Task: estimate the DFT-LDA result for Cu3In2ScO6 in No. 12 (remark: doubtful: it includes the strain energy of another functional's geometry).
Answer: E_form -1.71 eV per atom

Task: estimate the DFT (PBEsol) result for LiZnSbO4 in I-4.
Answer: calculated direct band gap 2.034 eV

Task: estimate the r2SCAN meta-GGA result for TaAl2 in No. 63.
Answer: volumetric mass density 8.043 g/cc, average nearest-neighbor distance 2.715 Å, lattice constant a 3.904 Å, b-axis lattice constant 13.19 Å, unit-cell parameter c 3.766 Å and mean bond length between the Ta site and its 12 nearest neighbours 2.843 Å

Q: What does r2SCAN meta-GGA give for ScSbFe2O6 in R3 (on the lattice of ScSbNi2O6)?
A: The softest optical mode frequency at q = 0 (negative if unstable) is -876.3 cm^-1.

Task: estimate the PET-OMat-S (machine-learned potential) result for Ti3Pt3Sn2Si in No. 156.
Answer: modulus of rigidity (Hill average) 60.34 GPa, Hill Young's modulus E_H 158.8 GPa, C11 229.8 GPa, C12 104.4 GPa, C13 97.18 GPa and C33 237.0 GPa

Task: estimate the r²SCAN+rVV10 result for TaNb in Fd-3m.
Answer: E_form 0.00 eV per atom

Q: What does r2SCAN meta-GGA give for TiRuGa in No. 74?
A: The volumetric mass density is 8.024 g/cc, the average nearest-neighbor distance is 2.586 Å, the lattice constant a is 5.018 Å, the b-axis lattice constant is 5.323 Å, the unit-cell parameter c is 6.777 Å and the mean bond length between the Ti site and its 16 nearest neighbours is 2.994 Å.

Q: What does PET-OMat-S (machine-learned potential) give for Sc2Se3 in No. 71?
A: The cell volume per atom is 24.8 Å³ per atom.

Q: What does HSE06 hybrid DFT give for Sr4SnPbO8 in No. 12 (on the lattice of Sr4TiSnO8)?
A: The calculated band gap is 4.04 eV.

Measurements on GeTe (Fm-3m) find a volume of 26.81 Å³/atom (diffraction).
Q: What does r²SCAN+rVV10 give for cubic GeTe in Fm-3m?
A: The cell volume per atom is 26.1 Å³ per atom.

Q: What does rVV10 give for CoAsO4 in No. 12?
A: The cell volume per atom is 10.7 Å³ per atom.

Task: estimate the rVV10 result for LaPtAlSi2 in No. 107.
Answer: density of electronic states g(E) within roughly 0.2 eV on either side of the Fermi level 0.379 states/eV per atom

Q: What does DFT (PBEsol) give for BVO4 in No. 141 (remark: doubtful)?
A: The total (electronic + ionic) dielectric constant is 24.9.

Q: What does r2SCAN meta-GGA give for BaSr5SSe3Te2 in No. 8?
A: The hole effective mass (harmonic mean over directions) is 0.485 m_0, the highest Γ-point phonon frequency of the simulation cell is 192.7 cm^-1 and the mixing energy relative to Ba6SSe3Te2 and Sr6SSe3Te2 in the C2/m structure is 1.568 meV per atom.

Q: What does HISS give for Ra2SO in No. 44?
A: The average electron effective mass is 0.29 m_0.

Task: estimate the DFT (PBEsol) result for BaCu2GeS4 in P3121 (-0.8% biaxial strain in the (0001) plane) (remark: doubtful).
Answer: relative permittivity ε_r (electronic contribution, averaged over directions) 8.406 and isotropically averaged refractive index n(λ → ∞) 2.899

Task: estimate the r2SCAN meta-GGA result for MoZn2Al in P4/mmm (+1.5% shear strain between [100] and [001]) (remark: without LO-TO splitting).
Answer: highest Γ-point phonon frequency 341 cm^-1

Task: estimate the DFT (PBEsol) result for Sr2AlNbO6 in No. 87.
Answer: C33 309.9 GPa, C44 75.84 GPa, isotropic Poisson ratio (VRH) 0.281, polycrystalline P-wave velocity 7.351 km/s, S-wave velocity of the polycrystalline material 4.053 km/s and Debye characteristic temperature from elastic data 592.4 K

Task: estimate the PBEsol+SOC result for VMo in Pm-3m.
Answer: density of electronic states g(E) within roughly 0.2 eV on either side of the Fermi level 0.653 states/eV per atom and ⟨v_F⟩ 6.876 10⁵ m/s

Q: What does rVV10 give for LaH2Br in No. 166 (remark: without LO-TO splitting)?
A: The highest Γ-point phonon frequency is 1079 cm^-1.

Q: What does r2SCAN meta-GGA give for ZnFeP2O7 in No. 1 (remark: doubtful: two programs disagree under PBEsol)?
A: The b-axis lattice constant is 5.141 Å.

Q: What does SevenNet-0 (machine-learned potential) give for TaIrCu in No. 44?
A: The cell volume per atom is 14.8 Å³ per atom.

Task: estimate the DFT (PBEsol) result for Li3NbO4 in No. 139 (remark: without LO-TO splitting).
Answer: highest Γ-point phonon frequency 683 cm^-1

Q: What does DFT-LDA give for Ag2Ga2SeSTe2 in No. 1 (remark: doubtful: the gap is so narrow that the bands may be inverted)?
A: The hole effective mass (harmonic mean over directions) is 0.090 m_0.